{"formula": "ordered ZnSe0.875Te0.125", "sg": "R3m, rhombohedral", "xc": "PET-OMat-S (machine-learned potential)", "incompressibility [GPa]": 54}
{"formula": "ordered CuAl0.5Ga0.5O2", "sg": "P-3m1, trigonal", "xc": "DFT (PBEsol)", "incompressibility [GPa]": 174}
{"formula": "AgCuTi2", "sg": "P4mm, tetragonal", "xc": "EAM (force field)", "remark": "doubtful: it relaxed to a cell whose proportions differ from the given one's by over 8%", "incompressibility [GPa]": 97}
{"formula": "C5SiN8", "sg": "R-3m", "xc": "PET-OMat-S (machine-learned potential)", "incompressibility [GPa]": 250}
{"formula": "niobium phosphide (NbP)", "sg": "I4_1md, tetragonal", "observed": "bulk modulus 207 GPa (synchrotron XRD in a diamond anvil cell)", "xc": "DFT (PBE)", "incompressibility [GPa]": 188}
{"formula": "rock salt silicon carbide", "sg": "Fm-3m, cubic", "observed": "SiC (cubic, F-43m): bulk modulus 210 GPa (polycrystal, 293 K)", "xc": "non-SCC DFTB (tight binding)", "incompressibility [GPa]": 467}
{"formula": "ordered Ga0.5In0.5As0.5Sb0.5", "sg": "P3m1, trigonal", "xc": "MACE-MPA-0 (machine-learned potential)", "incompressibility [GPa]": 48}
{"formula": "InKRh", "sg": "F-43m, cubic", "xc": "SevenNet-0 (machine-learned potential)", "incompressibility [GPa]": 42}